Calculated properties

When an InWO$_4$(010) slab (No. 65) (7.0 Å thin film) is calculated with DFT (r2SCAN), the computed energy gap is 0.00 eV. We ran hybrid DFT (HSE06) on an AlCoNb(001) slab (No. 62) (10.9 Å thin film) and found that its computed energy gap is 0.00 eV. We ran HISS on an ilmenite SnZnO$_3$(10$\bar{1}$1) slab (13.1 Å thin film) and found that its computed energy gap is 3.91 eV. When bulk SnZnO3 (R-3) is measured, the band gap is 3.7 eV (powder, optical absorption). We ran DFT (r2SCAN) on an In$_2$Rh$_3$Mg(10$\bar{1}$0) slab (No. 164) (11.6 Å thin film) and found that its computed energy gap is 0.00 eV. When Sc3Pt2Sn3 (P-62m) is calculated with HISS, the computed energy gap is 0.00 eV. When an ordered Cd$_{0.5}$Zn$_{0.5}$Se(100) slab (No. 31) (4.1 Å thin film) is calculated with hybrid DFT (HSE06), the computed energy gap is 3.32 eV. Measurements on bulk Cd0.5Zn0.5Se (alloy, F-43m) find a band gap of 2.1 eV (experimental value quoted from Adachi's 2009 compilation). When a Bi$_2$ZnF$_8$(010) slab (No. 12) (3.7 Å thin film) is calculated with DFT (r2SCAN), the computed energy gap is 4.45 eV. When a (100) film of Zr2Ge (about 8 Å thick, with Sb for the outermost Ge) is calculated with HSEsol, the computed energy gap is 0.00 eV. We ran hybrid DFT (HSE06) on a Ga$_2$RuCa(11$\bar{2}$0) slab (No. 166) (10.5 Å thin film) and found that its computed energy gap is 0.00 eV. When an AuScBa(101) slab (No. 129) (12.1 Å thin film) is calculated with hybrid DFT (HSE06), the computed energy gap is 0.00 eV. We ran HSEsol on a (10$\bar{1}$0) surface slab of In$_2$Sc$_3$Mg (film thickness ~9 Å, {211}-oriented with respect to the parent cubic axes, Al in place of the outermost In) and found that its computed energy gap is 0.00 eV. When Al$_4$Cu$_4$NiCoPt$_2$Ta$_4$ (No. 121) is calculated with SG4, the computed energy gap is 0.00 eV. When Ir$_4$Mn (No. 87) is calculated with HISS (remark: not the ground state), the computed energy gap is 0.00 eV. When the (11-20) surface of Ca4Ag2InGa (R-3m) (7.8 Å film) is calculated with hybrid DFT (HSE06), the computed energy gap is 0.00 eV. We ran GW (G₀W₀@PBEsol) on a free-standing 2D crystal of ordered In$_{0.25}$Ga$_{0.75}$Se$_{0.75}$S$_{0.25}$ (No. 6) (2-layer stack) and found that its computed energy gap is 2.63 eV. When a PdRhHf$_4$(100) slab (No. 65) (4.6 Å thin film) is calculated with hybrid DFT (HSE06), the computed energy gap is 0.00 eV. When ordered Hg$_{0.25}$Zn$_{0.75}$S (No. 156) is calculated with hybrid DFT (HSE06), the computed energy gap is 1.88 eV. We ran r2SCAN+rVV10 on a free-standing 2D crystal of SnNi$_2$Te$_2$ (No. 194) (3-layer stack) and found that its computed energy gap is 0.00 eV. We ran hybrid DFT (HSE06) on the (001) surface of Hf2TiN2 (C2/m) (22.5 Å film) and found that its computed energy gap is 0.00 eV. When a Pt$_3$Rh$_5$(110) slab (No. 123) (5.7 Å thin film) is calculated with optB88-vdW, the computed energy gap is 0.00 eV. When ordered Cu$_2$GeTe$_{2.5}$Se$_{0.5}$ (No. 1) is calculated with AM05, the computed energy gap is 0.00 eV. When TiPt2Zn2 (C2/m) is calculated with HSEsol, the computed energy gap is 0.00 eV. When ordered Ge$_{0.375}$Sn$_{0.625}$ (No. 42) is calculated with LAK, the computed energy gap is 0.00 eV. When HfNbPt2Ge2 (Pmn21) is calculated with AM05, the computed energy gap is 0.00 eV. When an Al$_2$VTi$_3$N$_2$(11$\bar{2}$0) slab (No. 156) (7.3 Å thin film) is calculated with hybrid DFT (HSE06), the computed energy gap is 0.00 eV. When Fe$_4$Mn (No. 69) is calculated with PBEsol+DMFT, the computed energy gap is 0.00 eV. When an InAu$_5$(110) slab (No. 10) (11.4 Å thin film) is calculated with DFT-LDA, the computed energy gap is 0.00 eV. We ran GW (G₀W₀@PBEsol) on a free-standing 2D crystal of Sn$_2$CaS$_5$ (No. 59) (1 monolayer) and found that its computed energy gap is 3.18 eV. We ran hybrid DFT (HSE06) on TiNbS$_2$Se$_2$ (No. 12) and found that its computed energy gap is 0.00 eV. We ran PBEsol+DMFT on Ti$_6$As$_2$O (No. 12) and found that its computed energy gap is 0.00 eV. We ran evGW0@r2SCAN on Al2Te3 (I41md) and found that its computed energy gap is 2.97 eV. Measurements on Al2Te3 (phase not stated) find a band gap of 2.5 eV. We ran HSE12s on Ti2I5Br (No. 38) and found that its computed energy gap is 1.55 eV.